MgPd5 in Cmmm, -1.2% biaxial strain in the (001) plane
functional: DFT-r2SCAN
computed band gap: 0.00 eV

cubic Gd3ScO in Pm-3m
functional: sX-LDA
remark: not the ground state
computed band gap: 0.00 eV

tetragonal InAlP2 in P-4m2, ε_biax = +0.5% in the (110) plane
functional: mBJ
computed band gap: 2.31 eV
expt.: Al0.5In0.5P (alloy, F-43m): smallest direct gap 2.69 eV (film, 5 K)

orthorhombic TiAuZnSn in Pmmm
functional: vdW-DF
computed band gap: 0.00 eV